PET-OMat-S (machine-learned potential) run on SnNiAuAg (P3m1) finished: V/N = 18.2 Å3/atom
r²SCAN run on TiRuNi3In3 (Amm2) finished: V/N = 15.1 Å3/atom
GGA-PBEsol run on Ga₃In₄P₃As₄ (R3m), at 6 GPa finished: V/N = 22.8 Å3/atom
PET-OMat-S (machine-learned potential) run on Pb₅Si₄C₃ (Pm) finished: V/N = 24.1 Å3/atom
SCAN+rVV10 run on AgAu₅Sb (P4/mmm), (100) in-plane biaxial strain of -1.5% finished: V/N = 18.9 Å3/atom
GGA-PBEsol run on FeTa₄P (P4/mcc), (001) in-plane biaxial strain of -2.4% finished: V/N = 14.9 Å3/atom
r2SCAN+rVV10 run on Al₄NiCo₅Ti₂ (I4/mmm) finished: V/N = 11.8 Å3/atom
MS0 run on ZrSrPI (R3m) finished: V/N = 27.8 Å3/atom
GGA-PBEsol run on PbCd₅S₅Te (P3m1) finished: V/N = 27.7 Å3/atom
MS-B86bl run on Al₄Co₃Ni (P4/mmm) finished: V/N = 11.5 Å3/atom
PET-MAD-S 1.6 (machine-learned potential) run on Cd₃MgS₂Se₂ (R3m), (0001) in-plane biaxial strain of +2% finished: V/N = 21.4 Å3/atom
GGA-PBEsol run on Ni₅Al₇ (Pmm2) finished: V/N = 12.9 Å3/atom
MACE-MPA-0 (machine-learned potential) run on Ir₂Mo₅Ti (P4̄m2), +3% [100] uniaxial strain finished: V/N = 15.4 Å3/atom
GAM run on Ni₇Nb (P6̄m2) finished: V/N = 11.7 Å3/atom
r²SCAN run on Ag₂CuRbSe₂ (C2/m) finished: V/N = 30.0 Å3/atom
PBEsol+D3(BJ) run on Cs5AgAs2 (R-3m) finished: V/N = 36.0 Å3/atom
SevenNet-0 (machine-learned potential) run on Au₆PdTi (C2/m) finished: V/N = 17.3 Å3/atom
r²SCAN run on AlInCaSe₄ (I4̄), (100) in-plane biaxial strain of +1% finished: V/N = 29.7 Å3/atom
SG4 run on In3Ga4Sb4As3 (R3m), +1.2% biaxial strain in the (0001) plane finished: V/N = 28.8 Å3/atom
HSE run on MoLi₂O₄ (Fd3̄m) finished: V/N = 10.7 Å3/atom; vs lab value: MoLi2O4 (R-3): volume = 13.49 Å³/atom (150 K, diffraction)
EAM (force field) run on Ni₃Pd₃Co₄ (P3m1), -2% [112̄0] uniaxial strain finished: V/N = 12.3 Å3/atom
HSE run on RhLiRb₂F₆ (Fm3̄m) finished: V/N = 14.2 Å3/atom
PET-OMAD-S (machine-learned potential) run on Ga₂In₂Au₇ (C2/m), (001) in-plane biaxial strain of -1.5% finished: V/N = 19.2 Å3/atom
vdW-DF-cx run on Pt₄Pd (C2/m), at 12 GPa finished: V/N = 14.4 Å3/atom